{"compound": "lanthanum copper oxysulfide", "space_group": "P4/nmm", "system": "+1.5% biaxial strain in the (110) plane", "method": "r2SCAN", "directionally averaged hole effective mass (harmonic mean) [mₑ]": 0.953}
{"compound": "Au2Bi4LaY", "space_group": "P4mm", "system": "+2% uniaxial strain along [100]", "method": "revPBE", "DOS near EF (about ±0.2 eV) [states/eV per atom]": 0.401}
{"compound": "GaIn3Se4", "space_group": "P3m1", "system": "+0.5% uniaxial strain along [0001]", "method": "PBE+D3(BJ)", "electron effective mass m* [mₑ]": 0.08}
{"compound": "Sr2ScNbO6", "space_group": "Amm2", "method": "MACE-MPA-0 (machine-learned potential)", "atomic volume [Å^3/atom]": 14.0}
{"compound": "brookite titanium dioxide", "space_group": "Pbca", "expt.": "volume 10.72 Å³/atom (diffraction)", "method": "LDA", "atomic volume [Å^3/atom]": 10.4}
{"compound": "AgNi", "space_group": "P4/mmm", "system": "-2.4% uniaxial strain along [001]", "method": "LDA (VWN)", "DOS near EF (about ±0.2 eV) [states/eV per atom]": 1.500, "avg. Fermi velocity vF [10⁵ m/s]": 2.478, "spin polarisation near the Fermi level [%]": -51.89, "largest local spin magnetic moment μ_spin [μ_B]": 0.272}
{"compound": "N2NbV", "space_group": "P4/mmm", "method": "PBEsol", "DOS near EF (about ±0.2 eV) [states/eV per atom]": 0.751, "avg. Fermi velocity vF [10⁵ m/s]": 4.553, "spin polarisation near the Fermi level [%]": 22.08, "largest local spin magnetic moment μ_spin [μ_B]": 0.705}
{"compound": "perovskite potassium magnesium hydride", "system": "+1.5% biaxial strain in the (001) plane", "method": "r2SCAN", "lowest Γ-point phonon frequency excluding acoustic modes (imaginary reported as negative) [1/cm]": 188.2}
{"compound": "Ba2O6TiZr", "space_group": "P4/mmm", "method": "PBEsol", "electron effective mass m* [mₑ]": 0.59}
{"compound": "CdHg4Te5", "space_group": "I-4m2", "system": "-1.5% biaxial strain in the (100) plane", "method": "PET-OMat-S+D3(BJ) (machine-learned potential)", "atomic volume [Å^3/atom]": 34.5}
{"compound": "NiRuSi4", "space_group": "P4/mmm", "method": "PET-OMat-S (machine-learned potential)", "lowest Γ-point phonon frequency excluding acoustic modes (imaginary reported as negative) [1/cm]": 124.9}
{"compound": "AsBiGa2", "space_group": "P-4m2", "system": "at 1.5 GPa", "method": "LDA (VWN)", "DOS near EF (about ±0.2 eV) [states/eV per atom]": 0.417, "avg. Fermi velocity vF [10⁵ m/s]": 9.753}